First-principles data

Compound  Symmetry  System  Theory  Remark  Result  experimental value
δ-TaN  Fm-3m  -  DFT (PBE)  -  formation energy per atom -0.83 eV per atom  TaN (B35 type, P6/mmm): formation enthalpy -59 kcal/mol, or -1.28 eV/atom (298 K)
chalcopyrite ZnSnAs2  I-42d  -  MS2  -  bulk modulus K 61 GPa  -
rock-salt LaP  -  -  B3LYP  -  computed direct gap Eg^dir 1.14 eV  -
alpha-Na2B4O7  -  -  DFT (PBE)  -  formation energy per atom -2.36 eV per atom  formation enthalpy -777.7 kcal/mol, or -2.594 eV/atom (298 K, crystalline)
BiCdO2Cl  P21/m  -  DFT (r2SCAN)  -  formation energy per atom -1.38 eV per atom  -
scheelite LiGdF4  -  -  revPBE  -  computed direct gap Eg^dir 4.65 eV  -
Sb2O3  Fd-3m  -  rVV10  -  cell length a 11.224 Å  a = 11.152 Å (senarmontite, single crystal, X-ray diffraction)
monoclinic NiP2  -  -  PBE0  -  computed direct gap Eg^dir 2.10 eV  band gap 0.5 eV (monoclinic, polycrystal, thermal gap, extrapolated to 0 K, resistivity versus temperature)
C15 ZrV2  Fd-3m  -  DFT (PBE)  -  net magnetization 0.00 μ_B/atom  -
rock-salt CaS  Fm-3m  -  PBE0  -  high-frequency dielectric constant ε∞ 4.40  -
C16 Zr2Ni  I4/mcm  -  revPBE  -  net magnetization 0.00 μ_B/atom  -
Rb3Nb2AsSe11  Cc  -  hybrid DFT (HSE06)  -  formation energy per atom -0.85 eV per atom  -
BiMnO3  C2/c  -  r2SCAN+D4  -  formation energy per atom -1.73 eV per atom  -
HoN  Fm-3m  -  r2SCAN+D3  4f levels left out  computed energy gap 0.38 eV  HoN (Fm-3m): smallest direct gap 1.48 eV (film, optical spectroscopy)
PbFeO(BO3)  Pnma  -  LAK  -  cell length a 7.022 Å; lattice constant b 6.044 Å; unit cell dimension c 8.511 Å  a = 6.984, b = 5.974, c = 8.345 Å (diffraction, on the paper's own axes)
CaC2  I4/mmm  -  rVV10  -  cell length a 3.870 Å; unit cell dimension c 6.384 Å  a = 3.87, c = 6.37 Å (C11, CaC2 type, form stable below 480 C)
CdMoTeO6  P-421m  on the r2SCAN+rVV10 structure  G₀W₀@HSE06  -  computed direct gap Eg^dir 5.38 eV  band gap 3.59 eV (tetragonal)
rock-salt KI  -  -  DFT (PBEsol)  -  transverse optical phonon frequency at the Γ point 99.1 cm-1  zone-centre TO phonon 100.9 cm⁻¹
Zn3As2  P42/nmc  on the r2SCAN structure  B3LYP  -  computed direct gap Eg^dir 0.82 eV  Zn3As2 (I41/acd): band gap 1.0 eV
wurtzite BeO  P63mc  on the r2SCAN structure  r2SCAN with independent particles and r2SCAN's gap, at long wavelengths  -  index of refraction 1.71; double refraction 0.0143  refractive index 1.719 (hexagonal, 293 K), size of the birefringence 0.014 (single crystal)
K2WO4  C2/m  -  BLYP  -  computed direct gap Eg^dir 4.61 eV  -
Ta4AlC3 MAX phase  -  -  revPBE+D3  -  rigidity modulus μ of the isotropic aggregate 166 GPa; E_iso 410 GPa; isotropic Poisson's ratio 0.235; C11 492 GPa; C12 138 GPa; C13 152 GPa  shear modulus 132 GPa, Young's modulus 324 GPa, Poisson's ratio 0.23 (β)
InSb-I  -  -  rVV10  -  C33 52.5 GPa; C44 24.0 GPa; C66 24.0 GPa  C44 30.2 GPa (cubic ZnS structure)
Cs2Cd3Te4  Ibam  -  r2SCAN+D4  -  cell length a 6.757 Å; lattice constant b 13.181 Å; unit cell dimension c 15.616 Å  a = 6.667, b = 13.01, c = 15.39 Å (diffraction, on the paper's own axes)
Na3AlF6  P2_1/c  using r2SCAN+D4 cell and atomic positions  DFT (r2SCAN)  -  high-frequency dielectric constant ε∞ 1.84  -
Ca4LaO(BO3)3  Cm  -  HSEsol  -  computed direct gap Eg^dir 5.99 eV  -
rhombohedral Bi2Se3  -  -  r2SCAN0  -  formation energy per atom -0.40 eV per atom  formation enthalpy -33.5 kcal/mol (298 K, high-temperature calorimetry)
Cs2Sb  Pnma  -  revPBE  it relaxed far from the starting structure  volume 54.7 Å^3/atom  volume 46.27 Å³/atom (diffraction)
szomolnokite (FeSO4·H2O)  C2/c  -  DFT (r2SCAN)  in its own antiferromagnetic order  net magnetization 0.00 μ_B/atom  -
C15 ZrZn2  -  -  BLYP  -  cell length a 7.518 Å  a = 7.394 Å (MgCu2 type (C15))
GdPdBi  F-43m  -  BEEF-vdW  -  bulk modulus K 67 GPa  -
wurtzite-stannite Cu2ZnSiS4  -  -  OFR2  -  cell length a 7.282 Å; lattice constant b 6.374 Å; unit cell dimension c 6.094 Å  a = 7.437, b = 6.4, c = 6.139 Å (296 K, diffraction, on the paper's own axes)